First-principles data

Hg2SeTe in P-4m2, no. 115 was studied in PBE (remark: without LO-TO splitting), where its maximum zone-center phonon frequency (no LO-TO splitting) equals 136 1/cm. Within MACE-MPA-0 (machine-learned potential), TiWGe2Si2 in C2, no. 5 is found to have a lowest Γ-point phonon frequency excluding acoustic modes (imaginary reported as negative) of 107.5 1/cm. Within PBEsol, TiTa3Co8 in P-4m2, no. 115 is found to have a unit-cell edge length a of 4.678 Å, a lattice parameter c of 6.616 Å, a density of 12.18 g cm⁻³, a mean nearest-neighbor separation of 2.464 Å, a shortest bond length from Ti to its first coordination sphere of 2.741 Å and a maximum first-shell Ti–neighbour separation r_max of 2.844 Å. Within PBE+D3(BJ), SnSeTe in P3m1 (-2.25% uniaxial strain along [1-100]) is found to have an average DOS within approximately ±0.2 eV of the Fermi level of 0.503 states/eV per atom, a mean Fermi speed of 6.576 10⁵ m/s, a strain energy Es of 2.013 meV/atom and a uniaxial stress (tension positive) of -0.953 GPa. indium monotelluride (InTe) in P6_3/mmc, no. 194 (+1.5% uniaxial strain along [11-20]) was studied in LDA, where its lowest Γ-point phonon frequency excluding acoustic modes (imaginary reported as negative) equals 18.42 1/cm. Within revPBE, YNbO4 in P-4m2 is found to have a volume per atom of 12 Å³/atom. In experiments on YNbO4 (C2/c), the volume is 12.36 Å³/atom (diffraction). Hf3NbO8 in I-42m, no. 121 (-0.5% uniaxial strain along [001]) was studied in PBE, where its ⟨ε⊥⟩ equals 0.052 %. Mg4ReN4 in P-43m, no. 215 (-3% biaxial strain in the (001) plane) was studied in MACE-MPA-0 (machine-learned potential), where its strain energy Es equals 16.94 meV/atom and its avg. in-plane stress (+ = tension) equals -7.571 GPa.